DFT results

| Compound | Space group | Case | Functional | Remark | Result | lab value |
|---|---|---|---|---|---|---|
| tetragonal Cu2CdGeSe4 | - | - | HSE06 | - | theoretical widest gap near the Fermi level 0.904 eV; theoretical gap between filled and empty levels 0.904 eV | band gap = 1.2 eV (α, stannite type) |
| Ba2ZrSnO6 (barium zirconium tin oxide) | Fm-3m | - | rev-vdW-DF2 | - | theoretical widest gap near the Fermi level 4.159 eV; theoretical gap between filled and empty levels 4.159 eV | BaZr0.5Sn0.5O3 (alloy, Pm-3m): band gap = 4.2 eV (UV-vis diffuse reflectance at room temperature) |
| orthorhombic MgSiN2 | - | - | HSE06 | - | theoretical widest gap near the Fermi level 5.553 eV; theoretical gap between filled and empty levels 5.553 eV | band gap = 5.6 eV (wurtzite-type superstructure, orthorhombic, powder, X-ray absorption and emission spectroscopy) |
| γ-InSe | - | Nb atom occupying an In lattice site (NbIn) (site 2 of 2), 1 in 14 | r2SCAN+D3(BJ) | - | theoretical widest gap near the Fermi level 0.719 eV; theoretical gap between filled and empty levels 0.719 eV | undoped InSe (γ, R3m): band gap = 1.25 eV (single crystal, 298 K, PL peak energy, exfoliated multilayer flake about 20 nm thick, photoluminescence) |
| Na3GaI4 (sodium gallium iodide) | I4/mmm | neutral Na-on-Ga antisite (NaGa), 32-atom cell | r²SCAN | - | theoretical widest gap near the Fermi level 2.451 eV; theoretical gap between filled and empty levels 2.451 eV | - |
| pyrite-type SnO2 | Pa-3 | Pd atom occupying a Sn lattice site (PdSn), 1 in 8 | AM05 | - | theoretical widest gap near the Fermi level 0.733 eV; theoretical gap between filled and empty levels 0.733 eV | undoped SnO2 (tetragonal, P42/mnm): band gap = 3.6 eV |
| MgCoCrS4 (magnesium cobalt chromium sulfide) | Imma | - | PBEsol | - | theoretical widest gap near the Fermi level 0.314 eV; theoretical gap between filled and empty levels 0.314 eV | - |
| t-HfO2 | - | Gd atom occupying a Hf lattice site (GdHf), 1 in 8 | DD-r2SCANH | - | theoretical widest gap near the Fermi level 6.349 eV; theoretical gap between filled and empty levels 0.000 eV; net spin moment of the cell 6 μB; largest spin moment on one atom 6.782 μB | undoped HfO2 (monoclinic, P21/c): band gap = 5.8 eV |
| β-Y2Si2O7 | C2/m | Sn substituting for Si, 1 in 6 | r2SCAN+rVV10 | - | theoretical widest gap near the Fermi level 4.894 eV; theoretical gap between filled and empty levels 4.894 eV | - |
| ZnSe (zinc selenide) | - | - | r2SCANh | - | theoretical widest gap near the Fermi level 2.531 eV; theoretical gap between filled and empty levels 2.531 eV | band gap = 2.67 eV (zincblende) |
| YVO4 | I41/amd | Ba substituting for Y, 1 in 6 | PBE0-1/3 | - | theoretical widest gap near the Fermi level 4.083 eV; theoretical gap between filled and empty levels 0.000 eV; net spin moment of the cell 1 μB; largest spin moment on one atom 0.163 μB | undoped YVO4 (I41/amd): band gap = 3.8 eV |
| RbBr4 (rubidium bromide) | P1 | I atom occupying a Br lattice site (IBr) (site 1 of 8), 1 in 24 | EV93 | - | theoretical widest gap near the Fermi level 2.094 eV; theoretical gap between filled and empty levels 2.094 eV | - |
| Cd2SeTe | Cm | - | DD-r2SCANH+SOC | - | theoretical widest gap near the Fermi level 1.429 eV; theoretical gap between filled and empty levels 1.429 eV | - |
| Sc3InN4 (scandium indium nitride) | Cmmm | neutral Sc vacancy defect (VSc) (site 2 of 3), 32-atom cell | HSE06 | doubtful: the moment doesn't fit the electron count, so bands are partly filled on this k-mesh | theoretical widest gap near the Fermi level 0.889 eV; theoretical gap between filled and empty levels 0.000 eV; net spin moment of the cell 2.251 μB; largest spin moment on one atom 0.502 μB | - |
| ZnS (zinc sulfide) | P3m1 | C atom occupying a S lattice site (CS) (site 8 of 8), 1 in 24 | HSE06 | doubtful: the moment doesn't fit the electron count, so bands are partly filled on this k-mesh | theoretical widest gap near the Fermi level 2.064 eV; theoretical gap between filled and empty levels 0.000 eV; net spin moment of the cell 1 μB; largest spin moment on one atom 0.478 μB | undoped ZnS (phase not stated): band gap = 3.66 eV (300 K, direct) |
| corundum-type In2O3 | R-3c | Sr atom occupying an In lattice site (SrIn), 1 in 16 | r2SCAN+D3(BJ)-ATM | - | theoretical widest gap near the Fermi level 1.758 eV; theoretical gap between filled and empty levels 0.000 eV | undoped In2O3 (rhombohedral (corundum-type), from the matched diffraction card and hexagonal indexing, R-3c): optical gap = 3.08 eV (powder, UV-visible absorption) |